First-principles data

Within r²SCAN+D3(BJ)-ATM, monoclinic Ga4SrO7 in C2/c is found to have a volume of 14.1 Å³/atom. Experimentally, it has a volume of 14.11 Å³/atom (diffraction).
Within PBEsol, tetragonal InScYb2O in P4/mmm is found to have a volume of 19.6 Å³/atom.